Calculated properties

ScHF2 (P4/mmm, #123) by GGA-PBE → unit cell dimension a 4.050 angstrom, lattice parameter c 3.915 angstrom
alumina (R-3, #148) by GGA-PBEsol → unit cell dimension a 4.816 angstrom, lattice parameter c 13.44 angstrom, calculated density 3.763 g cm⁻³, mean nearest-neighbour (NN) spacing 1.854 angstrom, minimum nearest-neighbour distance 1.837 angstrom; vs experiment: Al2O3 (phase not stated): density 3.98 g/cm³ (single crystal, whisker)
ScNbSi2 (Pmc21, #26) by GGA-PBE → unit cell dimension a 3.730 angstrom, length of lattice vector b 5.187 angstrom, lattice parameter c 6.787 angstrom, calculated density 4.907 g cm⁻³, mean nearest-neighbour (NN) spacing 2.546 angstrom, minimum nearest-neighbour distance 2.425 angstrom
GaAl2N3 (Cm), Zn substituting for Ga (site 1 of 2), 1 in 6 by GGA-PBEsol → unit cell dimension a 11.52 angstrom, length of lattice vector b 3.127 angstrom, lattice parameter c 7.444 angstrom, doped-site bond distance d_avg, averaged over the 4 nearest neighbours 2.001 angstrom, lattice volume change on a per-atom basis 0.296 %
Li6F5Cl (P2/m, #10) by GGA-PBE → unit cell dimension a 5.699 angstrom, length of lattice vector b 2.982 angstrom, lattice parameter c 7.314 angstrom
aluminum monoselenide (P-6m2, #187) by r2SCAN+D3(BJ) → unit cell dimension a 3.741 angstrom, lattice parameter c 16.41 angstrom
calcite-type nickel carbonate, Cr_Ni center, 1 out of 8 by GGA-PBE → unit cell dimension a 4.647 angstrom, lattice parameter c 14.94 angstrom, doped-site bond distance d_avg, averaged over the 6 nearest neighbours 2.035 angstrom, lattice volume change on a per-atom basis 0.923 %
ThCr2Si2-type BaRh2As2 (I4/mmm) by GGA-PBEsol → unit cell dimension a 4.018 angstrom, lattice parameter c 12.80 angstrom, calculated density 7.923 g cm⁻³, mean nearest-neighbour (NN) spacing 2.625 angstrom, minimum nearest-neighbour distance 2.438 angstrom; vs experiment: a = 4.053, c = 12.77 Å (tetragonal ThCr2Si2 type, single crystal X-ray diffraction)
Al3NPAs (P3m1), Ge substituting for As, 11.1% Ge by r²SCAN → unit cell dimension a 3.648 angstrom, lattice parameter c 9.127 angstrom, doped-site bond distance d_avg, averaged over the 4 nearest neighbours 2.378 angstrom, lattice volume change on a per-atom basis -0.162 %
WMo3S6Se2 (P3m1, #156) by PBE+D3(BJ) → unit cell dimension a 3.181 angstrom, lattice parameter c 24.52 angstrom
GeBi2Te4 (R-3m, #166) by rev-vdW-DF2 → unit cell dimension a 4.360 angstrom, lattice parameter c 41.46 angstrom; vs experiment: a = 4.318, c = 41.217 Å (300 K, powder XRD)
NaBa3BiO6 (R-3c, #167) by LDA → unit cell dimension a 10.29 angstrom, lattice parameter c 12.01 angstrom, calculated density 6.690 g cm⁻³, mean nearest-neighbour (NN) spacing 2.284 angstrom, average bond length from Bi to its 6 closest atoms 2.122 angstrom
Sn4S5Se3 (Cm, #8), Bi_Sn center (next to 4 S and 2 Se), x_Bi = 25% by GGA-PBEsol → unit cell dimension a 12.71 angstrom, length of lattice vector b 7.536 angstrom, lattice parameter c 7.575 angstrom, doped-site bond distance d_avg, averaged over the 6 nearest neighbours 2.773 angstrom, lattice volume change on a per-atom basis 3.370 %
C15 NbCr2 by GGA-PBE → unit cell dimension a 6.946 angstrom; vs experiment: a = 6.99 Å
AuCuSnBi (Pmm2, #25), Pb_Sn center (next to 4 Au and 2 Cu), x_Pb = 25% by GGA-PBE → unit cell dimension a 4.405 angstrom, length of lattice vector b 5.483 angstrom, lattice parameter c 7.747 angstrom, doped-site bond distance d_avg, averaged over the 6 nearest neighbours 2.974 angstrom, lattice volume change on a per-atom basis 1.238 %
SrCaSn (Pnma, #62) by GGA-PBEsol → unit cell dimension a 8.302 angstrom, length of lattice vector b 5.132 angstrom, lattice parameter c 9.517 angstrom; vs experiment: a = 8.421, b = 5.168, c = 9.685 Å (single crystal, single-crystal X-ray diffraction, on the paper's own axes)
InGa2P2As (Cm, #8) by r²SCAN → unit cell dimension a 13.26 angstrom, length of lattice vector b 4.000 angstrom, lattice parameter c 5.682 angstrom
In5N2P3 (R3m, #160) by r²SCAN → unit cell dimension a 3.913 angstrom, lattice parameter c 48.54 angstrom, calculated density 5.379 g cm⁻³, mean nearest-neighbour (NN) spacing 2.326 angstrom, minimum nearest-neighbour distance 2.166 angstrom
spinel HgAl2S4, Co_Al center, x_Co = 25% by GGA-PBE → unit cell dimension a 10.28 angstrom, doped-site bond distance d_avg, averaged over the 6 nearest neighbours 2.331 angstrom, lattice volume change on a per-atom basis -3.439 %
La2Pd5Au5 (P-3m1, #164) by GGA-PBE → unit cell dimension a 5.511 angstrom, lattice parameter c 9.216 angstrom
Ta2NbC3 (P-3m1, #164) by GGA-PBEsol → unit cell dimension a 3.144 angstrom, lattice parameter c 7.697 angstrom
InAl2PAs2 (Imm2, #44) by GGA-PBE → unit cell dimension a 4.089 angstrom, length of lattice vector b 4.108 angstrom, lattice parameter c 17.43 angstrom
SnGeSeTe (R3m), Br substituting for Se, 14.3% Br by GGA-PBE → unit cell dimension a 4.260 angstrom, lattice parameter c 21.89 angstrom, doped-site bond distance d_avg, averaged over the 6 nearest neighbours 3.167 angstrom, lattice volume change on a per-atom basis 1.208 %
carbon, two-dimensional (2D) nanosheet by GGA-PBE → unit cell dimension a 2.466 angstrom, height difference Δz between the highest and lowest atoms 0.000 angstrom
TiTaAl4 (Amm2, #38) by GGA-PBE → unit cell dimension a 4.002 angstrom, length of lattice vector b 3.928 angstrom, lattice parameter c 12.26 angstrom
SiSSe (P3m1) by r2SCAN+D3(BJ) → unit cell dimension a 3.378 angstrom, lattice parameter c 6.000 angstrom, calculated density 3.896 g cm⁻³, mean nearest-neighbour (NN) spacing 2.368 angstrom, mean interlayer distance 6.000 angstrom; vs experiment: SiSSe (phase not stated): density 2.67 g/cm³ (orthorhombic, shock-synthesised, X-ray density)
Ga2AsSb (P3m1) by GGA-PBE → unit cell dimension a 4.221 angstrom, lattice parameter c 6.963 angstrom, calculated density 5.194 g cm⁻³, mean nearest-neighbour (NN) spacing 2.548 angstrom, average bond length from Ga to its 4 closest atoms 2.595 angstrom
SnGe2SiO8 (Imm2) by GGA-PBEsol → unit cell dimension a 6.253 angstrom, length of lattice vector b 6.371 angstrom, lattice parameter c 5.852 angstrom
zirconia (P42/nmc, #137) by GGA-PBE → unit cell dimension a 3.621 angstrom, lattice parameter c 5.283 angstrom, calculated density 5.908 g cm⁻³, mean nearest-neighbour (NN) spacing 2.077 angstrom, average bond length from Zr to its 4 closest atoms 2.077 angstrom; vs experiment: a = 3.599, c = 5.159 Å (powder X-ray diffraction), density 6.1 g/cm³ (tetragonal, theoretical density)
parascandolaite (potassium magnesium fluoride) by GGA-PBE → unit cell dimension a 4.051 angstrom; vs experiment: a = 3.989 Å (cubic perovskite)
MgCd5Se5Te (Cm, #8), Sb_Cd center (site 2 of 5), 1 out of 15 by GGA-PBEsol → unit cell dimension a 14.47 angstrom, length of lattice vector b 4.378 angstrom, lattice parameter c 12.26 angstrom, doped-site bond distance d_avg, averaged over the 4 nearest neighbours 2.853 angstrom, lattice volume change on a per-atom basis 1.699 %
Sb4Se3Te3 (C2/m) by GGA-PBEsol → unit cell dimension a 19.57 angstrom, length of lattice vector b 4.143 angstrom, lattice parameter c 7.183 angstrom, calculated density 6.352 g cm⁻³, mean nearest-neighbour (NN) spacing 2.883 angstrom, β (conventional cell) 96.54 degrees